formula, symmetry, case, experiment, method, remark, result
cubic NiCu, Pm-3m, -, -, DFT (PBEsol), -, cell parameter a 2.785 Å
monoclinic Ca3ZnCu2O6, P2/m, "neutral H_i center, 24-atom cell, from the pure elements", -, optB86b-vdW, doubtful: it includes the strain energy of another functional's geometry, formation energy E_f 0.07 eV
BaSrBi4O8, -, sheet, -, HSEsol, doubtful, IP 5.78 eV
orthorhombic Ni6InSnBiSb, Pmm2, -, -, DFT (PBE), -, E_f 0.09 eV atom⁻¹
monoclinic SnSi2O6, C2/c, -, -, rigid-ion Morse (force field), -, V/N 12.2 Å^3/atom
orthorhombic InGa2PSb2, Imm2, -, -, DFT (PBEsol), -, V/N 27.4 Å^3/atom
galena (PbS), Fm-3m, "(110) surface, 4.2 Å film", PbS (Fm-3m): ionisation energy = 5 eV (photoemission threshold), HSE06 hybrid DFT, -, IP 5.31 eV
trigonal ordered WSe1.5Te0.5, P3m1, -, -, HSE06@PBE, -, theoretical largest E_g near the Fermi energy 1.297 eV; theoretical ε(lowest unoccupied) − ε(highest occupied) 1.297 eV
rock-salt MgO, -, -, "shear modulus = 130.8 GPa (periclase, single crystal, 298 K, Hill average from single-crystal moduli), Young's modulus = 310 GPa (ceramic, typical value), C11 = 296.8 GPa (periclase, single crystal, 298 K), C12 = 95.1 GPa (293 K), C44 = 155 GPa, Poisson's ratio = 0.18 (rock salt, 293 K)", rVV10, -, Hill shear modulus 119.4 GPa; Hill-averaged Young's modulus 284.3 GPa; elastic tensor component C11 275.1 GPa; elastic tensor component C12 91.83 GPa; elastic tensor component C44 142.6 GPa; Poisson's ratio (Hill) 0.190
cubic Mg4SnPbO8, F-43m, -, -, DFT (PBE), doubtful, mean electronic dielectric constant ε_∞ 4.913; orientationally averaged refractive index in the long-wavelength limit 2.216
monoclinic BiSb3Te6, Cm, "2D form, 2 layers", "bulk BiSb3Te6 (alloy, R-3m): band gap = 0.17 eV (FTIR absorption edge)", PBE+D4, -, "theoretical direct gap E_g,dir 0.427 eV"
(010) orthorhombic TaNbAsP surface, Imm2, 3.4 Å film, -, DFT (PBE), -, conduction band minimum below the vacuum level 4.84 eV
MgCdZnO3, P3m1, -, -, DFT (PBE), -, Hill shear modulus 60.07 GPa; Hill-averaged Young's modulus 158.5 GPa; elastic tensor component C11 230.7 GPa; elastic tensor component C12 106.3 GPa; elastic tensor component C13 93.78 GPa
Sc3InN4, P21/m, "(010) surface, 6.5 Å film", -, SCAN, doubtful: it includes the strain energy of another functional's geometry, surface energy 2.43 J m-2
tetragonal RbLaRu2O6, P4/mmm, "neutral V_O center (site 1 of 3), 30-atom cell", -, r2SCAN meta-GGA, doubtful, total magnetization of the cell 11.74 Bohr magnetons; maximum atom-resolved spin moment 1.657 Bohr magnetons
(11-20) trigonal ordered ZnS0.5Se0.5 surface, P3m1, 5.9 Å film, -, HSE06@PBE, -, "theoretical direct gap E_g,dir 3.454 eV"
hexagonal BN, P-6m2, "neutral B_i center, 48-atom cell", -, HSE06@PBE, -, theoretical ε(lowest unoccupied) − ε(highest occupied) 1.792 eV; total magnetization of the cell 1 Bohr magnetons; maximum atom-resolved spin moment 0.112 Bohr magnetons
(010) orthorhombic ordered Ge0.5Si0.5O2 surface, Cmmm, 15.3 Å film, -, HSE06@PBE, -, IP 9.03 eV
cubic TaMnIrAl, F-43m, -, -, SevenNet-l3i5 (machine-learned potential), without LO-TO splitting, highest optical phonon frequency at Γ 248 cm⁻¹
hexagonal ordered Hf0.5Zr0.5Fe2, P-6m2, -, -, DFT (PBEsol), -, DOS near E_F (about ±0.4 eV) 0.990 states/eV per atom; spin polarization P close to the Fermi level -8.05 %; maximum atom-resolved spin moment 1.681 Bohr magnetons
(11-20) trigonal LaBiS3 surface, P3m1, 4.6 Å film, -, LAK, -, "theoretical direct gap E_g,dir 1.975 eV"
(100) monoclinic KAg3Se2 surface, C2/m, 7.5 Å film, -, DFT (PBE), -, IP 4.03 eV
cubic CsRbMnHgF6, F-43m, -, -, DFT (PBEsol), doubtful: the cell and its end members may not have kept one structure, alloy formation enthalpy from the Fm-3m parent compounds Rb2MnHgF6 and Cs2MnHgF6 0.984 meV/atom
LaPd2Sb2, P4/nmm, "(100) surface, 7.0 Å film", -, DFT (PBEsol), -, DOS near E_F (about ±0.2 eV) 0.522 states/eV per atom